TlFeO3 (Pnma): calculated and measured properties

### Néel temperature
| source | value | notes |
|---|---|---|
| r2SCAN | 531 K | calculated |
| measured | 560 K | by magnetic measurements |

### Volume
| source | value | notes |
|---|---|---|
| r²SCAN+U | 11.44 Å³/atom | calculated |
| r2SCAN | 11.38 Å³/atom | calculated |
| HSE06 | 11.3 Å³/atom | calculated |
| measured | 11.28 Å³/atom | diffraction |